C8H8N2O4 (P-1): calculated and measured properties

Volume. Calculations give 9.03 Å³/atom with r²SCAN+rVV10. In the lab it is 9.86 Å³/atom (298 K, diffraction).